Computed values

formula	symmetry	case	functional	remark	result	experimental value
ordered Ge₀.₁₂₅Si₀.₈₇₅C	No. 8	on the lattice of SnSi7C8	DFT (r2SCAN)	-	calculated Eg 2.50 eV	-
α-OSn	-	+1.6% biaxial strain in the (001) plane	PBE+D3(BJ)	-	volume per atom 17.8 Å³/atom	unstrained OSn (P4/nmm): volume 18.13 Å³/atom (296 K, diffraction)
ordered MnSe₀.₅Te₀.₅	No. 187	+1.2% biaxial strain in the (0001) plane	DFT-PBE	-	volume per atom 21.4 Å³/atom	-
Ba₂O₉SrZr₃	No. 25	-	rigid-ion Morse (force field)	doubtful	lowest q = 0 optical phonon frequency ν_opt (minus sign if imaginary) 69.79 cm⁻¹	-
ordered Mg₀.₅Zn₀.₅Te	No. 123	-	SevenNet-0 (machine-learned potential)	-	isotropic shear modulus μ (Hill approximation) 23.05 GPa; Hill Young's modulus EH 61.13 GPa; stiffness matrix element C11 90.42 GPa; stiffness matrix element C12 45.93 GPa; stiffness matrix element C13 41.36 GPa; stiffness matrix element C33 89.65 GPa	-
AlGa₄InN₆	No. 156	-	SevenNet-l3i5 (machine-learned potential)	-	stiffness matrix element C44 70.90 GPa; VRH Poisson's ratio 0.281; empirically predicted hardness HV 12.65 GPa; longitudinal sound speed in the polycrystalline material 6.932 km s⁻¹; transverse sound velocity vt of the polycrystalline aggregate 3.829 km s⁻¹; Debye temperature from elastic constants 551.4 K	-
Br₃Cl₃Cs₂Sr₂	No. 115	-	DFT-PBEsol	-	CBM effective mass 0.38 m_0	-
NTi	-	-1.2% uniaxial strain along [111]	DFT-PBE	-	volume per atom 9.5 Å³/atom	unstrained NTi (Fm-3m): volume 9.51 Å³/atom (diffraction)
CuMg₃S₄	No. 187	-	DFT-PBE	-	calculated Eg 0.00 eV	-
Al₂GaInO₆	No. 164	-	MACE-MPA-0 (machine-learned potential)	-	stiffness matrix element C44 118.6 GPa; VRH Poisson's ratio 0.295; longitudinal sound speed in the polycrystalline material 7.626 km s⁻¹; transverse sound velocity vt of the polycrystalline aggregate 4.114 km s⁻¹; Debye temperature from elastic constants 623.7 K	-
Ag₂AsIPb	No. 156	-0.75% biaxial strain in the (0001) plane	DFT-PBEsol	-	E_strain 0.633 meV/atom; direction-averaged in-plane stress σip (positive for tension) -0.499 GPa	-
AlN₃ScY	No. 156	on the lattice of YScGaN3	r2SCANh	-	calculated Eg 1.39 eV	-